Simulation summary

compound & space group & system & theory & remark & result & lab value \\
\hline
CuInI$_{4}$ & P-3m1 & - & PBE+D3(BJ) & - & lattice constant a 4.090 Å; lattice constant c 26.13 Å; density 6.018 g/cm³; mean distance to the nearest neighbour 2.933 Å; shortest distance from Cu to its first shell of neighbours 2.806 Å; longest distance from Cu to its first shell of neighbours 2.808 Å & - \\
ZrTa$_{5}$C$_{6}$ & P-3m1 & [11-20] axis strained uniaxially by +2% & r2SCAN & - & lattice constant a 3.187 Å; lattice constant c 15.52 Å; density 12.84 g/cm³; mean distance to the nearest neighbour 2.232 Å; shortest distance from C to its first shell of neighbours 2.216 Å; longest distance from C to its first shell of neighbours 2.334 Å & - \\
SnTiTe$_{4}$ & P-3m1 & at a pressure of 3 GPa & rev-vdW-DF2 & - & lattice constant a 3.885 Å; lattice constant c 12.56 Å; density 6.848 g/cm³; mean distance to the nearest neighbour 2.848 Å; shortest distance from Te to its first shell of neighbours 2.775 Å; longest distance from Te to its first shell of neighbours 2.920 Å & - \\
W$_{3}$N$_{8}$ & Cmmm & ε$_{biax}$ = +1% in the (100) plane, all other strains zero & SCAN & - & calculated band gap 0.00 eV & - \\
PbSrHfSnO$_{6}$ & Pmmm & at a pressure of 3 GPa & vdW-DF-cx & - & calculated band gap 3.24 eV & - \\
cubic HfO2 & Fm-3m & - & PBEsol0 & - & calculated smallest direct gap 5.976 eV & HfO2 (monoclinic, P21/c): smallest direct gap = 5.61 eV (powder, 300 K, diffuse reflectance) \\
La2TiGaO6 & R-3 & - & PBEsol & - & volume 11.9 Å³ per atom & - \\
ordered NiS$_{0.5}$Se$_{0.5}$ & P-6m2 & - & PBEsol & - & energy of formation -0.32 eV per atom & - \\
NiSi$_{3}$P$_{4}$ & I-42m & at a pressure of 2 GPa & PBE & - & lattice constant a 5.174 Å; lattice constant c 10.37 Å; density 3.192 g/cm³; mean distance to the nearest neighbour 2.200 Å; shortest distance from Ni to its first shell of neighbours 2.156 Å; longest distance from Ni to its first shell of neighbours 2.156 Å & NiSi3P4 (tetragonal famatinite type, I-42m) at ambient pressure: a = 5.155, c = 10.345 Å (300 K, powder XRD) \\
NaH$_{2}$As$_{3}$O$_{9}$ & P-1 & -0.5% biaxial strain parallel to (001) & PBEsol & - & mean electron mass 0.50 electron masses & - \\
Sr$_{3}$NiNb$_{2}$O$_{9}$ & P-3m1 & - & PBE+U & - & energy of formation -3.03 eV per atom & - \\
RuNiCl6 & - & sheet & PBEsol & - & ionization potential 6.28 eV & - \\
BiCl$_{3}$ & - & two-dimensional structure, strained -2.4% along both in-plane axes & PBEsol & - & mean distance to the nearest neighbour 2.713 Å; height between the outermost atoms 3.141 Å; shortest distance from Cl to its first shell of neighbours 2.713 Å; longest distance from Cl to its first shell of neighbours 2.713 Å & - \\
Pb$_{3}$ZrSn$_{2}$O$_{9}$ & Amm2 & - & PBE & - & hole mass (harmonic mean over directions) 1.130 m_e & - \\
Sr2HfTiO6 & P4/mmm & - & r2SCAN & doubtful: it includes the strain energy of another functional's geometry & energy relative to the Pmm2 order -2.542 meV/atom & - \\
B1 YS & - & - & LAK & - & density of states within about 0.2 eV of the Fermi level 0.453 states/eV per atom; mean Fermi velocity 8.836 10⁵ m/s & - \\
NbMo3 & R-3m & - & PBEsol & - & volume 15.8 Å³ per atom & - \\
Mg8ZnCdO10 & R-3m & - & PBE & - & lattice constant a 3.043 Å; lattice constant c 75.10 Å; density 4.401 g/cm³; mean distance to the nearest neighbour 2.142 Å & - \\
Cd$_{3}$SeTe$_{2}$ & Imm2 & - & HSEsol & - & calculated band gap 1.22 eV & - \\
Ag3Bi2ScSe6 & P-3m1 & - & PBE & doubtful & hole mass (harmonic mean over directions) 0.317 m_e & - \\
Ta$_{2}$MoOs & Fm-3m & -1.5% biaxial strain parallel to (001) & PBE & without LO-TO splitting & top optical phonon 238 cm⁻¹ & - \\
Ba$_{2}$TiSnO$_{6}$ & P4/mmm & -3% biaxial strain parallel to (110) & PET-OMat-S (machine-learned potential) & - & volume 13.3 Å³ per atom & - \\
ordered Sn$_{0.5}$Ge$_{0.5}$Te & Pmn2$_{1}$ & - & r2SCAN & - & calculated band gap 0.32 eV & - \\
YMn2Ge2C & P4/mmm & no spin & RPBE & - & density of states within about 0.4 eV of the Fermi level 0.774 states/eV per atom & - \\
CoSe & P63/mmc & at 4 GPa & vdW-DF-C09 & without LO-TO splitting & top optical phonon 224 cm⁻¹ & - \\
Al2TaNbS8 & C2 & -1.5% biaxial strain in the (001) plane & HSE06@PBE & - & calculated smallest direct gap 2.650 eV & - \\
Al2SeS & R3m & - & PBE+D3(BJ) & - & calculated smallest direct gap 2.441 eV & - \\
Zr$_{2}$HfCN$_{2}$ & I4/mmm & - & PBE & - & density 9.033 g/cm³; mean distance to the nearest neighbour 2.294 Å; lattice constant a 3.259 Å; lattice constant c 13.88 Å; mean distance from the Zr site to its 6 nearest neighbours 2.308 Å & - \\
Sr2ZnN2 & I4/mmm & +1% biaxial strain in the (100) plane & PBEsol & - & mean electron mass 0.32 electron masses & - \\
rutile GeO$_{2}$ & - & [001] axis strained uniaxially by -3.6% & PBE & - & calculated smallest direct gap 2.052 eV & unstrained GeO2 (rutile, P42/mnm): band gap = 4.68 eV (10 K, optical absorption) \\
CoAl7 & Cmmm & - & PBE & - & density 3.393 g/cm³; mean distance to the nearest neighbour 2.604 Å; lattice constant a 7.672 Å; lattice constant b 11.16 Å; lattice constant c 2.832 Å; mean distance from the Co site to its 12 nearest neighbours 2.675 Å & - \\
LiMn$_{6}$In$_{3}$Sb$_{3}$ & P-6m2 & - & PBEsol & - & energy of formation 0.03 eV per atom & - \\